PBE+D3(BJ) predicts that NbS3SeTa (Pm) has a V/N of 20 Å³/atom.

DFT-PBEsol gives GeHfO8SiSn (Imm2) a V/N of 10 Å³/atom.

PET-MAD-S 1.6+D3(BJ) (machine-learned potential) predicts that Bi2SbScTe6 (Cm) has a V/N of 33 Å³/atom.

DFT-PBE predicts that AgK2Sb (Cmcm) has a V/N of 35 Å³/atom. As measured, AgK2Sb (C2221) has a volume of 33.97 Å³/atom (diffraction).